DFT results

According to DFT-r2SCAN, Ga2CuSi2 [Cmcm] has a volume of 17.8 Å^3/atom. According to r2SCAN+rVV10, alpha-LaB3O6 has a volume of 10.4 Å^3/atom. When LaB3O6 (C2/c) is measured, the volume is 10.60 Å³/atom (diffraction). According to DFT-r2SCAN, IrSiO4 [P21] has a volume of 11.2 Å^3/atom. At the DFT-r2SCAN level, RuGaO3 [P-3m1] shows a volume of 10.6 Å^3/atom. At the r2SCAN+U level, IrCo2O4 [P-4m2] shows a volume of 11.0 Å^3/atom. According to DFT-r2SCAN, HfScSi [I4/mmm] has a volume of 20.0 Å^3/atom. According to r2SCAN+rVV10, Hf2Si3Bi2 [Pmm2] has a volume of 20.7 Å^3/atom. At the DFT-r2SCAN level, InPt4Y [Cmc21] shows a volume of 18.2 Å^3/atom. At the DFT-r2SCAN level, Sc2Ba2Se5 [P-3m1] shows a volume of 29.7 Å^3/atom. According to r2SCAN+rVV10, PtSr3Te4 [C2/m] has a volume of 33.8 Å^3/atom. According to DFT-r2SCAN, Mn2TaTiGe2 [P-62m] has a volume of 15.2 Å^3/atom. At the DFT-r2SCAN level, Ge2B2O7 [C2] shows a volume of 11.8 Å^3/atom.